BiCu$_2$Pd$_9$ (space group P4/mmm), neutral bismuth-on-copper antisite defect, 24-atom supercell, referenced to the pure elements; PET-OMAD-S (machine-learned potential); formation enthalpy -0.80 eV
PdSmP (space group P6$_3$/mmc), (11$\bar{2}$0) facet, 4.1 Å slab; PBEsol; magnetic moment per atom 1.73 μ_B/atom
Nb$_2$Ta$_6$Sc (space group Immm); HSE06; density of states N(E) averaged over approximately E$_F$ ± 0.4 eV 1.088 states/eV per atom; formation energy referenced to the I4/mmm phases of ScNb$_8$ and ScTa$_8$ 5.705 meV atom⁻¹
Ni$_8$PtCo$_2$ (space group C2/m), (100) facet, 12.3 Å slab; PBEsol; magnetic moment per atom 0.84 μ_B/atom
Mg2Pb2Se3Te (space group P1), neutral Pb vacancy (next to 4 Se and 2 Te), 32-atom cell, from the pure elements; PET-OMat-S (machine-learned potential); formation enthalpy 1.69 eV
AuSn (space group Pm$\bar{3}$m); r2SCAN-L (remark: doubtful: it includes the strain energy of another functional's geometry); enthalpy of formation 0.06 eV/atom [lab value: AuSn (P63/mmc): formation enthalpy = -30.5 kJ/mol, or -0.158 eV per atom (at 273 K, by metal solution calorimetry)]
Au4Cu2Zn3 (space group C2/m), (010) surface, 5.7 Å film; r²SCAN (remark: doubtful); density of states N(E) averaged over approximately E$_F$ ± 0.2 eV 0.357 states/eV per atom
Al$_2$ZnAu$_2$La (space group P$\bar{3}$m1), (11$\bar{2}$0) facet, 8.8 Å slab; PBEsol (remark: doubtful); density of states N(E) averaged over approximately E$_F$ ± 0.2 eV 0.579 states/eV per atom